Computed values

Crystal  Symmetry  experiment  Theory  r2SCAN+SOC band gap [eV]
Sr3Al3NbSi2O14  P321, trigonal  -  r2SCAN with spin–orbit coupling  4.51
chalcopyrite zinc silicon diphosphide  I-42d, tetragonal  band gap = 2.13 eV (chalcopyrite, 300 K, pseudodirect, undoped)  r2SCAN with spin–orbit coupling  1.55
Fr3KF4  Cmmm, orthorhombic  -  r2SCAN with spin–orbit coupling  4.89
Sr2YAsO6  R-3, rhombohedral  -  r2SCAN with spin–orbit coupling  4.57
β-magnesium molybdate  -  band gap = 4.97 eV (single crystal, optical absorption edge)  r2SCAN with spin–orbit coupling  4.11
C6H10Cl2N2  P-1, triclinic  -  r2SCAN with spin–orbit coupling  3.16
Al2SbTe4  P4/nnc  -  r2SCAN with spin–orbit coupling  1.43
Br2F5  P-1, triclinic  -  r2SCAN with spin–orbit coupling  1.51
magnesium diselenite  Pbcn, orthorhombic  -  r2SCAN with spin–orbit coupling  3.50
Y3In3HfSe8  R-3m, rhombohedral  -  r2SCAN with spin–orbit coupling  0.32
CaLaAgS3  Cmcm  -  r2SCAN with spin–orbit coupling  2.16
C3H6N4O  P21/c  -  r2SCAN with spin–orbit coupling  4.82
C9H3N3  C2/c  -  r2SCAN with spin–orbit coupling  3.29
Ca5PbSe6  C2/m, monoclinic  -  r2SCAN with spin–orbit coupling  2.66
ThHSI  R3m  -  r2SCAN with spin–orbit coupling  3.28
Ta3SeCl7  P3m1  -  r2SCAN with spin–orbit coupling  1.03
Cs3LaY2S6  C2/m, monoclinic  -  r2SCAN with spin–orbit coupling  2.58
Ca2(BO3)(OH)·H2O  P1, triclinic  -  r2SCAN with spin–orbit coupling  4.82
CaBi2ZrO6  R3, rhombohedral  -  r2SCAN with spin–orbit coupling  3.03
TlSrF5  C2/c  -  r2SCAN with spin–orbit coupling  3.57
Bi2OS2  Ibam, orthorhombic  Bi2OS2 (tetragonal layered, CeOBiS2 type, P4/nmm): band gap = 0.99 eV (powder, diffuse reflectance)  r2SCAN with spin–orbit coupling  1.09
Ba3LuYS6  R-3c, rhombohedral  -  r2SCAN with spin–orbit coupling  2.56
Al(SO4)F  C2/c, monoclinic  -  r2SCAN with spin–orbit coupling  7.18
beta-K2SO4-type thallous selenate  -  -  r2SCAN with spin–orbit coupling  3.62
BiAs3Se6  P2_1/m, monoclinic  -  r2SCAN with spin–orbit coupling  0.58
Sr3Si2P4  C2/c, monoclinic  -  r2SCAN with spin–orbit coupling  1.19
Ag2Sc2ZrS6  P-31m, trigonal  -  r2SCAN with spin–orbit coupling  1.14
C17H13NO5  P-1  -  r2SCAN with spin–orbit coupling  2.16
Cs3SrCd2Br9  P-3m1, trigonal  -  r2SCAN with spin–orbit coupling  2.67
KNa2ScCl6  R3, rhombohedral  -  r2SCAN with spin–orbit coupling  4.60
Ba4GeAs4  P-43n, cubic  -  r2SCAN with spin–orbit coupling  1.06
Li2SnTeO6  Pnn2, orthorhombic  band gap = 4.0 eV  r2SCAN with spin–orbit coupling  3.09